{"compound": "2H-tantalum disulphide", "system": "two-dimensional (2D) nanosheet, 3 monolayers", "method": "DFT (LDA)", "work function φ [eV]": 6.22, "experiment": "TaS2 (P63/mmc): work function 5.6 eV"}
{"compound": "Li3AgMg2C4O12", "space_group": "P1", "method": "DFT-PBEsol", "ΔHf [eV/atom]": -1.85}
{"compound": "Hg2SSe", "space_group": "P63mc", "method": "DFT-PBE", "bulk modulus B0 [GPa]": 46}
{"compound": "2H-tungsten(IV) sulfide", "system": "two-dimensional (2D) nanosheet, 3 monolayers", "method": "r2SCAN+rVV10", "electron affinity (EA) [eV]": 4.06, "experiment": "WS2 (R3m): electron affinity 3.62 eV (film, 1 layer, inverse photoemission with UPS)"}
{"compound": "Ga4B2Sb5P", "space_group": "P1", "method": "HSEsol", "computed E_gap [eV]": 0.56}
{"compound": "SnSSe", "space_group": "C2", "system": "Sb replacing Se (Sb_Se) (site 2 of 2), substituted fraction x = 1/8", "method": "DFT-PBE", "energy of substitution [eV]": 1.57}
{"compound": "MoSSe", "space_group": "Imm2", "system": "two-dimensional (2D) nanosheet, 1 monolayer", "method": "PBE+D3(BJ)", "orientationally averaged effective hole mass (harmonic average) [mₑ]": 0.631}
{"compound": "ordered Mg0.25Zn0.75Se", "space_group": "P-43m", "method": "PET-MAD-S 1.6 (machine-learned potential)", "average volume per atom [Å³ per atom]": 23.6}